Ge₃S₂Se₂Sn₃Te₂ (Pmm2, orthorhombic), superlattice period 1 + 1
functional: SG4
volume: 24.6 Å³ per atom

Ga2AsP (Pca21), 2 + 2 superlattice
functional: GFN1-xTB (tight binding)
volume: 23.2 Å³ per atom

Ir₂LiSi (Fm3̄m, cubic)
functional: rMS-RPBEl
volume: 12.0 Å³ per atom

S₄VZn₂ (I4̄, tetragonal)
functional: optB88-vdW
volume: 20.7 Å³ per atom

GdPd₂Ru₂Y (Imm2, orthorhombic), superlattice period 1 + 1
functional: DFT-PBEsol
volume: 17.7 Å³ per atom

hcp copper
functional: EAM (force field)
volume: 11.9 Å³ per atom
lab value: Cu (Fm-3m): volume 11.83 Å³/atom (diffraction)

nickel monosilicide (NiSi) (Pmmn, orthorhombic)
functional: DFT-PBEsol
volume: 11.3 Å³ per atom
lab value: NiSi (Pnma): volume 12.10 Å³/atom (diffraction)

Mg₄Pd₃Pt₃Ta₂ (P4/mmm, tetragonal), superlattice period 1 + 1
functional: DFT-HSE06
volume: 15.7 Å³ per atom

BiTaZr₂ (P4/mmm, tetragonal)
functional: DFT-r2SCAN
volume: 21.9 Å³ per atom

Ba2Au3Al4As (P-4m2)
functional: DFT-HSE06
volume: 22.7 Å³ per atom

BrClCrFIn (Pmmm, orthorhombic), superlattice period 3 + 3
functional: DFT-r2SCAN
volume: 22.3 Å³ per atom

CaSb₂Ti (R3̄m, rhombohedral)
functional: PET-OMat-S (machine-learned potential)
volume: 26.5 Å³ per atom